Computed values

LiSrN (P6_3/mmc); r2SCAN+rVV10; ΔHf: -0.6 eV atom⁻¹
famatinite-type InGa3P4; r2SCAN; net magnetization: 0.0 μB per atom
1T-TaS2 (P-3m1); vdW-DF-cx; volume per atom: 19 Å^3/atom; vs experimental value: TaS2 (Fmm2): volume = 35.06 Å³/atom (diffraction)
NaAlBr4 (I-42m); r2SCAN+rVV10; density: 3.20 g/cc; cohesive energy per atom: 3.24 eV atom⁻¹
CaLa3H2 (R-3m); PBEsol with the coupling to phonons; γ: 25.81 mJ/(mol K²)
CdTi(BO3)2 (P312), gap: G0W0; the Bethe-Salpeter equation (on r2SCAN's bands, from G0W0's gap); calculated first bright exciton energy (based on the G0W0 gap): 4.30 eV
PdF2-type MgF2; r2SCAN; pressure coefficient dν/dP of the highest optical mode at Γ: 5.27 cm⁻¹ per GPa; −∂ln ω/∂ln V of the highest-frequency phonon at Γ: 1.31; Raman pressure coefficient ∂ω/∂p (highest-frequency Raman line): 4.89 cm⁻¹ per GPa; min. mode Gruneisen parameter at Γ (wavenumbers over 50 cm⁻¹): -0.91; hydrostatic bulk modulus: 116 GPa; highest Γ-point phonon frequency without LO–TO splitting: 466 1/cm; vs experimental value: MgF2 (P42/mnm): highest zone-centre phonon = 515 cm⁻¹ (polarized Raman scattering at room temperature)
Na4Nb4Mo5O27 (C2); r2SCAN; density: 4.41 g/cc; energy relative to competing phases: 40 meV per atom; cohesive energy per atom: 5.77 eV atom⁻¹
Pt3Ga (P4/mbm); r2SCAN; ΔHf: -0.5 eV atom⁻¹; vs experimental value: Pt3Ga (Pm-3m): formation enthalpy = -165 kJ/mol, or -0.428 eV/atom (powder, direct synthesis calorimetry at 1373 K)
β-Na3PS4; r2SCAN+rVV10; static relative permittivity: 10
Li2BaSi (Pmmn); HSE06; calculated bandgap: 0.0 eV
Mg6Ti2SiC (P3m1); r2SCAN; volume per atom: 18 Å^3/atom
La8O8Te3Se (P4/mmm); r2SCAN; net magnetization: 0.0 μB per atom
TlScO2 (P6_3/mmc); r2SCAN; calculated smallest direct band-gap energy Eg,dir: 1.48 eV
In3PTe2 (R3m); r2SCAN; density: 5.22 g/cc; energy relative to competing phases: 26 meV per atom; cohesive energy per atom: 2.94 eV atom⁻¹
Ag2BeTe2 (P-4m2); r2SCAN; net magnetization: 0.0 μB per atom